First-principles data

zirconium sulfocarbide MAX phase (P6₃/mmc, #194)
functional: r2SCAN
calculated electronic band gap: 0.00 eV
expt.: band gap = 0 eV (211 MAX phase, hexagonal, metallic, no gap)

AlGaAg₂Se₄ (I4̄, #82)
functional: PBE
calculated electronic band gap: 0.76 eV

zinc blende gallium monoarsenide
functional: LDA
calculated electronic band gap: 0.45 eV
expt.: band gap = 1.42 eV (zincblende, 300 K, spectroscopic ellipsometry)

niobium(IV) sulfide, atomically thin sheet, two monolayers stacked with a 180° twist, sulfur over hollow sites
functional: PBE
calculated electronic band gap: 0.00 eV

ZnHf₂ (I4/mmm, #139)
functional: PBEsol
calculated electronic band gap: 0.00 eV

Sc2In2AlGaN6 (Cm), 1 + 1 superlattice
functional: GW (G0W0 from PBE)
calculated electronic band gap: 2.50 eV

CrB-type nickel monoboride
functional: rSCAN
calculated electronic band gap: 0.00 eV
expt.: band gap = 0 eV (metallic, no gap)

ordered InSe₀.₅S₀.₅, atomically thin sheet, bilayer, one layer rotated by 180°, S directly above Se
functional: PBEsol+D3(BJ)
calculated electronic band gap: 1.45 eV

rutile titanium(IV) oxide (P4₂/mnm, #136)
functional: TPSS
calculated electronic band gap: 2.12 eV
expt.: band gap = 3.0 eV (rutile)

NbTaZrHfS₈ (Pm, #6), 2/2 SL
functional: PBE+D3(BJ)
calculated electronic band gap: 0.00 eV

Mg2ZnCdHg2Te6 (Pmn21), 2 + 2 superlattice
functional: PBE0@PBE
calculated electronic band gap: 2.07 eV

WS2, sheet, two layers, turned 180°, S over W
functional: HSE06@PBE
calculated electronic band gap: 1.89 eV